trigonal ordered In₀.₅Al₀.₅BP₂ (P3m1), -4.5% biaxial strain in the (0001) plane by HSE06 => computed energy band gap 0.00 eV
cubic Zr₂Lu₂S₇ (Fd3̄m) by HSE06 => computed energy band gap 1.31 eV
rhombohedral Ga₄Co₃Pt (R3) by PBEsol => computed energy band gap 0.00 eV
tetragonal Ni₂Ru₄Lu₅Y (I4/mmm), at 1.5 GPa by PBEsol => computed energy band gap 0.00 eV
rhombohedral Co₃RhNb₂ (R3̄m) by r2SCAN => computed energy band gap 0.00 eV
hexagonal CaAs (P6̄2m), -1% uniaxial strain along [0001] by HSE06 => computed energy band gap 0.43 eV
trigonal W₇Hf₂ (P3̄m1) by HSE06 => computed energy band gap 0.00 eV
trigonal Zn₅CdSe₄Te₂ (P31m), -0.8% biaxial strain in the (0001) plane by HSE06 => computed energy band gap 1.90 eV
rhombohedral Sc₅SeP₄ (R3̄m) by optB88-vdW => computed energy band gap 0.00 eV
hexagonal GaTi₄C₂Se (P6̄m2) by HSE06 => computed energy band gap 0.00 eV
Ba2BiTaO6 (R-3), -1.6% uniaxial strain along [11-20] by HSE06@PBE (remark: doubtful: the cells may differ in a second way, such as a distortion that only some of them made, so their differences needn't come from the stated change) => computed energy band gap 3.53 eV; vs observed: Ba2BiTaO6 (R-3): band gap 3.2 eV (film, 40 nm, optical absorption)
tetragonal Rb₂HCl (P4/mmm) by OFR2 => computed energy band gap 3.51 eV
TaPt3 (Pm-3m), -1% biaxial strain in the (110) plane by HSE06 => computed energy band gap 0.00 eV
trigonal CaTlSbCl₆ (P312), on the lattice of CsCaSbCl6 by HSE06 => computed energy band gap 4.07 eV
Heusler AlNi₂V by HSE06 => computed energy band gap 0.00 eV; vs observed: band gap 0 eV (Heusler, a metal, no gap)
trigonal Si₂Te₃ (silicon telluride) (P3̄1m), +0.75% shear strain between [1-100] and [11-20] by HSE06 => computed energy band gap 0.00 eV; vs observed: unstrained Si2Te3 (hexagonal, P-31c): band gap 1.89 eV